Calculated properties

When B27 FeB is calculated with PBE+D3, the lattice constant a is 5.352 angstrom, the lattice constant b is 2.926 angstrom and the cell length c is 3.964 angstrom. Experiment gives it a = 5.51, b = 2.95, c = 4.06 Å (powder, room-temperature XRD, on the paper's own axes). We ran r2SCANh on L12 Zr3Al and found that its incompressibility is 104 GPa. We ran DFT (PBE) on B1 NaH and found that its lattice constant a is 4.834 angstrom. As measured, it has a = 4.88 Å (rock salt, X-ray diffraction). When Cs (Fm-3m, cubic) is calculated with rev-vdW-DF2, the V/N is 108 Å3/atom. In the lab, Cs (Im-3m) shows a volume of 110.45 Å³/atom (5 K, diffraction).